Within DFT-PBE, Cs<sub>3</sub>Rb<sub>3</sub>Cl<sub>3</sub>I<sub>2</sub>Br (space group Cmm2, orthorhombic) (remark: doubtful: it includes the strain energy of another functional's geometry) is found to have a heat of formation of -1.8 eV per atom. Within LAK, a neutral native Al interstitial (Al<sub>i</sub>) in GaAl<sub>4</sub>As<sub>5</sub> (space group Imm2, orthorhombic) (30-site supercell, all Δμ = 0 relative to the elemental phases) (remark: doubtful: it includes the strain energy of another functional's geometry) is found to have a formation energy E<sub>f</sub> of 4.7 eV. A Ge dopant on an Al site (GeAl) in aluminium antimonide (AlSb) (space group P3m1, trigonal) (substituted fraction x = 1/18) was studied in DFT (LDA) (remark: doubtful: it includes the strain energy of another functional's geometry), where its substitution energy E<sub>sub</sub> equals 1.2 eV. Nb<sub>4</sub>NiSn (space group P4/mcc, tetragonal) was studied in DFT-PBEsol, where its density of electronic states g(E) within roughly 0.4 eV on either side of the Fermi level equals 0.933 states/eV per atom. Sr4Fe2NiPtO12 (space group I4/mmm) was studied in DFT-PBE, where its calculated energy gap equals 0.0 eV. As measured, InGaO3 (P63/mmc) has a volume of 11.42 Å³/atom (diffraction). Within DFT-PBEsol, β-InGaO<sub>3</sub> is found to have a volume per atom of 12 Å³/atom. Within DFT-PBEsol, TaNb (space group Cmmm, orthorhombic) is found to have a density of electronic states g(E) within roughly 0.2 eV on either side of the Fermi level of 1.380 states/eV per atom and a ⟨v<sub>F</sub>⟩ of 5.454 10⁵ m/s. A neutral native Sb interstitial (Sb<sub>i</sub>) in GeSb<sub>2</sub>Se<sub>2</sub>Te<sub>2</sub> (space group R3m, rhombohedral) (28-site supercell, all Δμ = 0 relative to the elemental phases) was studied in PET-OMat-S (machine-learned potential) (remark: doubtful: it includes the strain energy of another functional's geometry), where its formation energy E<sub>f</sub> equals 1.4 eV.